When CGeSi4 (space group Imm2) ([100] axis strained by +3%, remaining dimensions unchanged) is calculated with WC, the calculated E_gap is 0.00 eV.
When an atomically thin sheet of GeSb2SeTe3 (isotropic in-plane strain of -2.4%) is calculated with DFT-HSE06 (remark: doubtful: the step to a band edge, which was taken from another method's bands, may not hold here), the calculated E_gap is 0.76 eV.
When Cd3ZnTe4 (space group Cmmm) is calculated with AM05, the calculated E_gap is 0.00 eV.
Experimentally, MgZnO2 (alloy, P63mc) has a band gap of 4.5 eV (film). When MgZnO2 (space group P3m1) (+3.6% biaxial strain in the (0001) plane, other dimensions held) is calculated with DFT-PBEsol, the calculated E_gap is 1.39 eV.
We ran HSEsol on TiGe (space group F-43m) and found that its calculated E_gap is 0.67 eV.
When CsSb2Se4 (space group P-1) is calculated with DFT-PBEsol, the calculated E_gap is 0.80 eV.
As measured, unstrained LiC6 (P6/mmm) has a band gap of 0 eV (a metal, no gap). When LiC6 (space group P6/mmm) ((0001)-plane biaxial strain: +3%, cell clamped out of plane) is calculated with GFN1-xTB (tight binding), the calculated E_gap is 0.00 eV.
Experimentally, unstrained CdSnO3 (perovskite) has a band gap of 3.0 eV. We ran HSE06@PBE on CdSnO3 (space group C2/m) (-1% biaxial strain in the (010) plane) and found that its calculated E_gap is 2.09 eV.
Measurements on LaAlO3 (perovskite, R-3c) find a band gap of 5.6 eV. We ran HSE06@PBE on lanthanum aluminum oxide (space group P63/mmc) and found that its calculated E_gap is 5.09 eV.
We ran DFT-PBE on Cu2NiSn (space group Amm2) ((001)-plane biaxial strain: +2%, cell clamped out of plane) and found that its calculated E_gap is 0.00 eV.
When In3BN4 (space group P3m1) is calculated with DFT-r2SCAN, the calculated E_gap is 0.39 eV.
When SnGe2O6 (space group C222) is calculated with HSE06@PBE, the calculated E_gap is 4.37 eV.
When InGa3P3Sb (space group Pmm2) ([100] axis strained by +2.4%, remaining dimensions unchanged) is calculated with PBEsol+D3(BJ), the calculated E_gap is 0.00 eV.
When BaCdC2O6 (space group R-3m) is calculated with WC, the calculated E_gap is 2.72 eV.
We ran DFT-PBEsol on cesium trichlorocobaltate(II) (space group P63/mmc) (at p = 1 GPa) and found that its calculated E_gap is 0.00 eV.
When unstrained MgCl2 (R-3m) is measured, the band gap is 7.5 eV (estimated from Cl K X-ray emission and absorption spectra). When magnesium dichloride (space group P42/mnm) (-1% (001) biaxial strain) is calculated with DFT-PBE, the calculated E_gap is 4.54 eV.
We ran DFT-r2SCAN on HfWO5 (space group C2) (+1.2% (100) biaxial strain) and found that its calculated E_gap is 2.77 eV.
We ran DFT-HSE06 on Ge5Si (space group P2/m) and found that its calculated E_gap is 0.83 eV.
When an atomically thin sheet of ZrPtS2Se2 is calculated with WC, the calculated E_gap is 0.65 eV.
We ran LDA+SOC on AgInSn2 (space group P-6m2) and found that its calculated E_gap is 0.00 eV.
We ran DFT-PBEsol on CdB2ZrO6 (space group R-3) (+1% (0001) biaxial strain) and found that its calculated E_gap is 3.92 eV.
In the lab, YOF (R-3m) shows a band gap of 7.2 eV (powder). We ran HSE06@PBE on cubic yttrium oxide fluoride (space group F-43m) and found that its calculated E_gap is 7.66 eV.
We ran DFT-PBE on ScAlO3 (space group I4/mcm) and found that its calculated E_gap is 2.78 eV.
When TiSiC2 (space group P63mc) (-1.6% (11-20) biaxial strain) is calculated with SCAN, the calculated E_gap is 1.40 eV.
We ran DFT-PBE on AgInSTe (space group C2) (I212121 order) and found that its calculated E_gap is 0.18 eV.
We ran DFT-r2SCAN on Co2FeAl (space group P4/mmm) and found that its calculated E_gap is 0.00 eV.
In the lab, Al0.5In0.5N (alloy, wurtzite, P63mc) shows an optical gap of 2.56 eV (film, sputtered on sapphire, degenerate n-type 10^20-10^21 cm-3, Burstein-Moss shifted). When InAlN2 (space group R3m) (at p = 6 GPa) is calculated with DFT-PBEsol, the calculated E_gap is 0.90 eV.
We ran DFT-HSE06 on In4BrClI2 (space group Cm) and found that its calculated E_gap is 1.36 eV.
When Ga2O3 (α, corundum, R-3c) at ambient pressure is measured, the band gap is 5.1 eV. We ran PBE+D3(BJ) on alpha-gallia (space group R-3c) (at p = 1.5 GPa) and found that its calculated E_gap is 2.38 eV.
In the lab, LiNbO3 (R3c) shows a band gap of 4.0 eV (approximate). When ferroelectric LiNbO3 (space group R3c) (started as R3c) is calculated with DFT-PBE, the calculated E_gap is 3.54 eV.
We ran DFT-PBE on B3Al2As5 (space group C2) and found that its calculated E_gap is 0.99 eV.
We ran DFT-PBE on TaTiMo2 (space group P2/m) (constrained to the TaWMo2 lattice) and found that its calculated E_gap is 0.00 eV.